{"compound": "InSc2N", "space_group": "Cmcm", "method": "r2SCAN", "length of lattice vector a [Å]": 3.271, "b [Å]": 18.23, "c-axis length [Å]": 4.521}
{"compound": "HgAg2GeTe4", "space_group": "I-4", "method": "PET-OMAD-S (machine-learned potential)", "mean atomic volume [Å³ per atom]": 31.5}
{"compound": "Cd3SSeTe", "space_group": "Cc", "system": "(010)-oriented surface, t_film = 11.3 Å", "method": "HSE06", "calculated minimum vertical band gap [eV]": 2.013}
{"compound": "AgLiCs2Br2Cl2", "space_group": "Pmm2", "method": "r2SCAN", "formation enthalpy [eV per atom]": -1.73}
{"compound": "AlCuPt2", "space_group": "I4/mmm", "system": "neutral V_{Pt} center, 32 atoms per supercell", "method": "r2SCAN", "average outward movement of the atoms coordinating the defect site [Å]": -0.052, "maximum atomic displacement in the host lattice [Å]": 0.096}
{"compound": "WPt9Cu2", "space_group": "P4/mmm", "system": "neutral Cu-on-Pt antisite (site 3 of 4), 48-atom cell", "method": "r²SCAN+SOC", "electronic density of states near the Fermi level (within about 0.4 eV) [states/eV per atom]": 0.832}
{"compound": "Nb2Ta2Ti", "space_group": "C2/m", "system": "(110)-oriented surface, t_film = 4.3 Å", "method": "HISS", "remark": "doubtful: it includes the strain energy of another functional's geometry", "specific surface energy [J/m^2]": 2.73}
{"compound": "TaTi3Ge2Si6", "space_group": "C222", "system": "neutral V_{Si} center (14-fold site), 24-atom supercell, referenced to the pure elements", "method": "SCAN+rVV10", "remark": "doubtful: it includes the strain energy of another functional's geometry", "formation energy [eV]": 2.36}
{"compound": "Ta4Ga2N", "space_group": "Pbam", "system": "(100) surface, 7.2 Å film", "method": "HSE12s", "work function φ [eV]": 4.36}
{"compound": "Y3Ir2Pd", "space_group": "Cmmm", "method": "HSE03", "electronic density of states near the Fermi level (within about 0.4 eV) [states/eV per atom]": 0.383}
{"compound": "WMo9Ge6", "space_group": "C2", "system": "neutral N interstitial, 32-atom cell", "method": "PBEsol", "electronic density of states near the Fermi level (within about 0.4 eV) [states/eV per atom]": 0.698}
{"compound": "LuNbO4 (lutetium niobate)", "space_group": "C2/m", "system": "(110)-oriented surface, t_film = 11.3 Å", "method": "r²SCAN+D3(BJ)-ATM+SOC", "remark": "doubtful: it includes the strain energy of another functional's geometry", "specific surface energy [J/m^2]": 0.81}
{"compound": "Al5Rh4Ir", "space_group": "P4/mmm", "system": "(101)-oriented surface, t_film = 11.7 Å", "method": "SevenNet-l3i5 (machine-learned potential)", "specific surface energy [J/m^2]": 2.05}
{"compound": "BeSiP2", "space_group": "Pmn21", "method": "PBEsol", "formation enthalpy [eV per atom]": -0.31}
{"compound": "Ga3Al2P4Sb", "space_group": "Cm", "method": "HSE06", "remark": "doubtful: the result may owe much to the strain of another method's geometry", "calculated E_gap [eV]": 0.39}
{"compound": "AlGa3Pd4La2", "space_group": "P-4m2", "system": "neutral V_{Pd} center (site 3 of 3), 30-atom supercell, referenced to the pure elements", "method": "optB88-vdW", "remark": "doubtful: it includes the strain energy of another functional's geometry", "formation energy [eV]": 1.95}
{"compound": "SnHf4Se8Te2", "space_group": "P3m1", "system": "Sb_{Te} center (site 1 of 2), 1 out of 6", "method": "PET-OMAD-S (machine-learned potential)", "remark": "doubtful: it includes the strain energy of another functional's geometry", "substitutional energy [eV]": 1.35}
{"compound": "Mg2Hg2SSe3", "space_group": "Cm", "method": "r2SCAN", "mh* (harmonic average over directions) [m_0]": 0.216}
{"compound": "MnTi2S4", "space_group": "C2/m", "method": "PET-OMat-S (machine-learned potential)", "frequency of the lowest Γ-point optical mode (negative values denote imaginary frequencies) [cm-1]": 126.6}
{"compound": "ZnRhRuTi", "system": "film with its surfaces parallel to the (110) planes, approx. thickness 8 Å, Ir instead of the outermost Rh", "method": "HSE06", "work function φ [eV]": 4.60}
{"compound": "monoclinic yttrium oxide", "space_group": "C2/m", "method": "r²SCAN+rVV10", "mean atomic volume [Å³ per atom]": 13.6, "measured": "Y2O3 (Ia-3): volume = 14.87 Å³/atom (diffraction)"}
{"compound": "RaAgSF", "space_group": "P4/nmm", "system": "(100) surface, 8.6 Å film", "method": "HSE06", "calculated E_gap [eV]": 2.44}
{"compound": "CaNiRuGe2", "space_group": "I-4m2", "system": "(100) surface, 4.0 Å film", "method": "HSE06", "remark": "doubtful: it includes the strain energy of another functional's geometry", "specific surface energy [J/m^2]": 1.48}
{"compound": "diamond-cubic germanium", "space_group": "Fd-3m", "method": "PET-OMAD-S (machine-learned potential)", "Voigt–Reuss–Hill shear modulus [GPa]": 39.44, "E_Hill [GPa]": 97.98, "c11 [GPa]": 101.6, "c12 [GPa]": 44.11, "c44 [GPa]": 48.73, "polycrystalline Poisson's ratio ν (Hill average)": 0.242, "measured": "shear modulus = 54.5 GPa (isotropic aggregate from single-crystal elastic data), Young's modulus = 133 GPa (single crystal, 298 K, whisker, along its axis), C11 = 128.53 GPa (single crystal, 293 K, high purity), C12 = 47.9 GPa (single crystal, 293 K, ultrasonic), C44 = 67.1 GPa (at room temperature, by ultrasonic waves, on a single crystal), Poisson's ratio = 0.28"}
{"compound": "Sn2AuPdLa", "space_group": "P4/nmm", "system": "(100)-oriented surface, t_film = 9.2 Å", "method": "PBEsol", "specific surface energy [J/m^2]": 1.03}
{"compound": "Rh3MgCa2", "space_group": "P63/mmc", "system": "(10-10)-oriented surface, t_film = 4.7 Å", "method": "r2SCAN", "nearest-neighbor distance averaged over all atoms [Å]": 2.662, "distance between the top and bottom atomic planes of the slab [Å]": 3.579, "minimum nearest-neighbour distance [Å]": 2.426}
{"compound": "BaSO4 (barium sulfate)", "space_group": "Pnma", "system": "(001)-oriented surface, t_film = 10.7 Å", "method": "HSE06", "specific surface energy [J/m^2]": 0.34}
{"compound": "ZnTaTiC", "system": "film with its surfaces parallel to the (11-20) planes, thickness: approx. 9 Å, indexing: ordered cell, substitution: Hf for outermost Ti", "method": "PBEsol", "work function φ [eV]": 3.20}
{"compound": "PbFeSr2O6", "space_group": "P21/c", "method": "HISS", "remark": "not the ground state", "highest spin magnetic moment among all atomic sites [μ_B]": 3.597}
{"compound": "Al2Ni2PtRu", "system": "film with its surfaces parallel to the (110) planes, approx. thickness 8 Å, Ge instead of the outermost Al", "method": "PBEsol", "electronic density of states near the Fermi level (within about 0.2 eV) [states/eV per atom]": 0.941}
{"compound": "SnMgPAs", "space_group": "Cc", "system": "(010)-oriented surface, t_film = 4.2 Å", "method": "optPBE-vdW", "remark": "doubtful: it includes the strain energy of another functional's geometry", "specific surface energy [J/m^2]": 0.64}
{"compound": "ScMnRh2", "space_group": "Fm-3m", "system": "(110) surface, 6.5 Å film", "method": "PBEsol+DMFT", "maximum long-time d-shell magnetic moment in the paramagnetic phase [μ_B]": 4.027, "max. instantaneous d moment [μ_B]": 4.115}